Q: What does r2SCAN+U give for NiGeO2 in P21/c, no. 14?
A: The average volume per atom is 13.5 A^3/atom.

Q: What does DFT-r2SCAN give for Mn2Ba2O5 in Imma, no. 74?
A: The average volume per atom is 14.6 A^3/atom.

When V2O3 (R-3c) is measured, the volume is 9.86 Å³/atom (diffraction).
Q: What does DFT-HSE06 give for bixbyite V2O3?
A: The average volume per atom is 10.3 A^3/atom.

Task: estimate the DFT-r2SCAN result for MgCdZn2S4 in I-42m.
Answer: average volume per atom 21.7 A^3/atom

Task: estimate the r2SCAN+rVV10 result for Sn2ZrSe4 in Pbam, no. 55.
Answer: average volume per atom 28.6 A^3/atom

Q: What does r2SCAN+rVV10 give for Zn2SiTe4 in I-4, no. 82?
A: The average volume per atom is 29.1 A^3/atom.

Q: What does DFT-HSE06 give for Fe11O12 in P-1?
A: The average volume per atom is 10.2 A^3/atom.

Task: estimate the DFT-r2SCAN result for K2SiN2 in I-42d, no. 122.
Answer: average volume per atom 13.6 A^3/atom

When TiS (P63/mmc) is measured, the volume is 15.18 Å³/atom (diffraction).
Q: What does DFT-PBEsol give for TiS in P63/mmc?
A: The average volume per atom is 14.3 A^3/atom.

Q: What does DFT-r2SCAN give for In2CdSiAs4 in I-4, no. 82?
A: The average volume per atom is 26.2 A^3/atom.

Q: What does DFT-r2SCAN give for Al4Co5Mn in P4/mmm, no. 123?
A: The average volume per atom is 11.4 A^3/atom.

Q: What does r2SCAN+U+rVV10 give for Pr2CuFeO6 in P21/c?
A: The average volume per atom is 11.6 A^3/atom.

When AuCs3Ge4 (Pmmn) is measured, the volume is 35.69 Å³/atom (diffraction).
Q: What does DFT-r2SCAN give for AuCs3Ge4 in Pmmn, no. 59?
A: The average volume per atom is 36.8 A^3/atom.

Q: What does r2SCAN+rVV10 give for In2HgTe in R-3m, no. 166?
A: The average volume per atom is 28.3 A^3/atom.

Q: What does DFT-r2SCAN give for ZnCaSi in P63/mmc, no. 194?
A: The average volume per atom is 21.0 A^3/atom.

Q: What does DFT-r2SCAN give for Cu3SbTe4 in I-42m, no. 121?
A: The average volume per atom is 27.8 A^3/atom.

Q: What does DFT-r2SCAN give for cubic In5AgS8?
A: The average volume per atom is 23.0 A^3/atom.

Q: What does DFT-HSE06 give for Ni5O8 in R-3m, no. 166?
A: The average volume per atom is 10.2 A^3/atom.

Task: estimate the DFT-r2SCAN result for Sr3Zr2O7 in Cmc21.
Answer: average volume per atom 14.8 A^3/atom

Q: What does DFT-r2SCAN give for Mg3N2 in Pn-3m, no. 224?
A: The average volume per atom is 12.5 A^3/atom.

Task: estimate the r2SCAN+rVV10 result for MgCaSrAs2 in Cmc21, no. 36.
Answer: average volume per atom 26.3 A^3/atom

Experiment gives MoNiP (P-62m) a volume of 12.24 Å³/atom (diffraction).
Q: What does DFT-r2SCAN give for MoNiP in P-62m?
A: The average volume per atom is 12.1 A^3/atom.

Q: What does DFT-r2SCAN give for SmMn2Ge2 in I4/mmm?
A: The average volume per atom is 18.6 A^3/atom.

Task: estimate the DFT-r2SCAN result for RuMo2V3 in Cmmm, no. 65.
Answer: average volume per atom 14.0 A^3/atom

Task: estimate the DFT-r2SCAN result for Mo3CoB3 in Cmcm.
Answer: average volume per atom 10.2 A^3/atom

Task: estimate the DFT-r2SCAN result for ordered CuIn0.5Al0.5Se0.5S1.5 in P1, no. 1.
Answer: average volume per atom 20.5 A^3/atom

Task: estimate the DFT-r2SCAN result for Ca5Ir3O12 in P-62m.
Answer: average volume per atom 12.2 A^3/atom

Experiment gives MoCuO4 (P-1) a volume of 11.13 Å³/atom (diffraction).
Task: estimate the r2SCAN+U result for MoCuO4-III.
Answer: average volume per atom 11.2 A^3/atom

Q: What does DFT-r2SCAN give for Fe3Zr in P63/mmc, no. 194?
A: The average volume per atom is 14.3 A^3/atom.

Task: estimate the DFT-r2SCAN result for Th3AsN3 in R-3, no. 148.
Answer: average volume per atom 21.8 A^3/atom

Experiment gives VTa2O6 (P42/mnm) a volume of 11.05 Å³/atom (diffraction).
Q: What does DFT-HSE06 give for trirutile VTa2O6?
A: The average volume per atom is 11.6 A^3/atom.

Measurements on ZnNi10P3 (P-3m1) find a volume of 11.34 Å³/atom (diffraction).
Task: estimate the DFT-r2SCAN result for ZnNi10P3 in P-3m1, no. 164.
Answer: average volume per atom 11.0 A^3/atom